{"compound": "chalcopyrite CuAlS2", "system": "applied [100]–[001] shear of +4.5%", "method": "HSE06 hybrid DFT", "calculated band gap [eV]": 3.1, "lab value": "unstrained CuAlS2 (I-42d): band gap 3.6 eV (direct)"}
{"compound": "MgV2O5", "space_group": "Cmcm", "system": "under 3 GPa", "method": "r2SCAN meta-GGA", "volume [Å³ per atom]": 12}
{"compound": "Nb2MoO8", "space_group": "Cmm2", "method": "WC", "volume [Å³ per atom]": 14}
{"compound": "Cs2Rb2HgSb2", "space_group": "R-3m", "system": "on the lattice of Cs2K2HgSb2", "method": "r2SCAN meta-GGA", "bulk modulus [GPa]": 13}
{"compound": "ScV2B6", "space_group": "P6/mmm", "method": "HSE12", "bulk modulus [GPa]": 274}
{"compound": "LaCu2AsP", "space_group": "Cmcm", "method": "DFT (PBEsol)", "density of states within about 0.4 eV of the Fermi level [states/eV per atom]": 0.358}
{"compound": "CrMn2Pt", "space_group": "Fm-3m", "method": "r2SCAN meta-GGA", "shear modulus (Hill average) [GPa]": 49.38, "Young's modulus (Hill average) [GPa]": 132.2, "Poisson's ratio (Hill average)": 0.339}
{"compound": "CaO", "space_group": "Pm-3m", "system": "under 2 GPa", "method": "DFT (PBEsol)", "volume [Å³ per atom]": 12, "lab value": "CaO (Fm-3m) at ambient pressure: volume 13.94 Å³/atom (298 K, diffraction)"}
{"compound": "Hf3ZrPd4Ge4", "space_group": "Cm", "system": "+0.5% uniaxial strain along [100]", "method": "PET-OMat-S (machine-learned potential)", "energy relative to the unstrained cell [meV/atom]": 0.175, "uniaxial stress, positive in tension [GPa]": 0.659}
{"compound": "SrPdFeAl5", "space_group": "Imm2", "method": "PET-OMat-S (machine-learned potential)", "bulk modulus [GPa]": 66}
{"compound": "C14H8Se2", "space_group": "P2_1/c", "method": "r2SCAN+D3(BJ)", "mean distance from the Se site to its 2 nearest neighbours [Å]": 1.882}
{"compound": "Sc4PdPt2Ga", "space_group": "R-3m", "system": "-0.75% uniaxial strain along [0001]", "method": "HSE06 hybrid DFT", "density of states within about 0.2 eV of the Fermi level [states/eV per atom]": 0.464, "energy relative to the unstrained cell [meV/atom]": 0.470, "uniaxial stress, positive in tension [GPa]": -1.175}